Simulation summary

[GGA-PBE] L10 PdZn [No. 123], -0.8% uniaxial strain along [001]: theoretical energy band gap = 0.00 eV
[HSE06@PBE] GeBr2, sheet: theoretical energy band gap = 3.15 eV
[GW (G₀W₀@LDA)] rock-salt NaBr [Fm-3m], at 3 GPa: theoretical energy band gap = 6.89 eV [expt.: NaBr (Fm-3m) at ambient pressure: band gap 7.7 eV (single crystal)]
[r2SCAN+D3(BJ)] bulk Janus 3R-MoSSe: theoretical energy band gap = 0.92 eV [expt.: MoSSe (P3m1): optical gap 1.78 eV (film, 1 layer, 0 K, photoluminescence of the neutral exciton)]
[HSE06@PBE] orthorhombic CaZn3O4 [No. 42], I-42m order: theoretical energy band gap = 3.16 eV
[GGA-PBEsol] LiScTe4 [P21/c]: theoretical energy band gap = 0.00 eV
[GW (G₀W₀@PBE)] orthorhombic Sn2ZrTiO6 [No. 38]: theoretical energy band gap = 2.28 eV
[GGA-PBEsol] Ta3V3C2N [P3]: theoretical energy band gap = 0.00 eV
[GGA-PBEsol] trigonal C3Si5 [No. 156]: theoretical energy band gap = 0.00 eV
[GW (G₀W₀@PBEsol)] Mg2AsBr [R3m], at 6 GPa: theoretical energy band gap = 0.98 eV
[HSE] TiO2-II: theoretical energy band gap = 4.03 eV [expt.: TiO2 (Pbcn): band gap 3.18 eV (powder, nanostructure, valence-loss EELS and UV-VIS diffuse reflectance)]
[rVV10] trigonal NbWAl10 [No. 149], +2% biaxial strain in the (0001) plane: theoretical energy band gap = 0.00 eV